Formula & Space group & System & Theory & Remark & Result & experiment \\
\hline
Rb2N2O3S3 & Pm & - & AM05 & - & volume 23.2 Å³ per atom & - \\
scandium indium gallium oxide (ScIn$_2$GaO$_6$) & R3 & - & PBE0 & - & calculated bandgap 4.42 eV & - \\
MnFe3 & Cmmm & - & PBEsol & - & DOS within ~0.4 eV of E$_F$ 1.138 states/eV per atom; spin polarisation in the vicinity of the Fermi level 39.96 %; largest local magnetic moment (spin contribution) 2.257 μ_B & - \\
rock salt CsI(001) & - & thickness t = 3.8 Å & r2SCAN & doubtful: it includes the strain energy of another functional's geometry & specific surface energy 0.09 J/m² & - \\
NaScPd$_2$ intermetallic & P4/mmm & - & PET-OMAD-S (machine-learned potential) & - & lowest Γ-point phonon frequency excluding acoustic modes (imaginary reported as negative) 91.00 1/cm & - \\
SnSi$_5$C$_3$Ge$_3$ & P3m1 & As substitutional on Ge (site 3 of 3), sublattice concentration 1/9 & PBE & - & cell length a 3.598 Å; length of lattice vector c 17.98 Å; mean dopant-site bond length (CN = 4) 2.369 Å; volume change per atom -0.405 % & - \\
Ta$_2$AsPO$_{10}$ & C2 & - & PBE & - & volume 13.6 Å³ per atom & - \\
tin hafnium oxide (SnHfO$_4$) & Cmmm & (100) facet, thickness t = 13.5 Å & r2SCAN & - & electron affinity χ 5.76 eV & - \\
ilmenite NaNbO$_3$ & - & neutral Nb-on-Na antisite defect, supercell size: 40 atoms & PBEsol & - & total spin moment m$_s$ of the cell 2 μ_B & - \\
Ta$_5$Nb intermetallic & P2/m & (100) facet, thickness t = 5.7 Å & r2SCAN & - & DOS within ~0.2 eV of E$_F$ 1.106 states/eV per atom & - \\
MoSSe & P$\bar{6}$m2 & - & r2SCAN & - & calculated maximum gap around the Fermi energy 0.660 eV; calculated E$_{LUMO}$ − E$_{HOMO}$ 0.660 eV & MoSSe (P3m1): optical gap 1.68 eV (film, 1 layer, photoluminescence) \\
molybdenum nitride (MoN) & P6$_3$/mmc & (11$\bar{2}$0) facet, thickness t = 5.7 Å & PBEsol & - & average nearest-neighbor distance 2.065 Å; film thickness measured between the outermost atomic centers 4.083 Å; minimum nearest-neighbour distance 2.051 Å & - \\
BaPbSSe & R3m & (11-20) surface, 9.0 Å film & WC & doubtful: it includes the strain energy of another functional's geometry & specific surface energy 0.54 J/m² & - \\
Ga3AlAs4 & P3m1 & neutral Ga-on-Al antisite, 32-atom cell, from the pure elements & PET-OMAD-S+D3(BJ) (machine-learned potential) & - & E$_f$ 0.19 eV & - \\
indium gallium arsenide (In$_3$Ga$_2$As$_5$) & Cm & (11$\bar{2}$0) facet, thickness t = 4.2 Å & r2SCAN & - & calculated bandgap 1.85 eV & - \\
hafnium niobium titanium oxide (HfNbTi$_2$O$_8$) & P1 & neutral Ti self-interstitial, supercell size: 36 atoms & PBEsol & - & max. displacement of host atoms 2.576 Å & - \\
wurtzite AlN & P63mc & neutral N vacancy, 36-atom cell & optB88-vdW & doubtful & total spin moment m$_s$ of the cell 1 μ_B & - \\
lautite (CuAsS) & - & (010) facet, thickness t = 7.7 Å & MACE-MPA-0 (machine-learned potential) & - & specific surface energy 0.28 J/m² & - \\
scandium gallium nitride (Sc$_2$GaN$_3$) & Cmc2$_1$ & - & HSE06 & - & calculated minimum direct energy gap 2.145 eV & - \\
AlPO$_4$(001) & P2$_1$ & thickness t = 4.5 Å & PBEsol & - & electron affinity χ 2.62 eV & - \\
Si$_2$CGe(11$\bar{2}$0) & P3m1 & thickness t = 6.9 Å & PBEsol & - & specific surface energy 0.44 J/m² & - \\
Ga4AlP5 & R3m & (11-20) surface, 7.7 Å film & HSE03 & - & calculated minimum direct energy gap 2.158 eV & - \\
SnSiGe$_2$(010) & Fmm2 & slab thickness 14.8 Å, H-passivated & PET-MAD-S 1.6 (machine-learned potential) & - & surface energy referenced to the bulk and molecular H$_2$ 0.533 J/m² & - \\
PtNi$_3$Al$_4$ intermetallic & C2/m & Ir substitutional on Pt, sublattice concentration 1/4 & PBE & doubtful: it includes the strain energy of another functional's geometry & substitutional energy 0.24 eV & - \\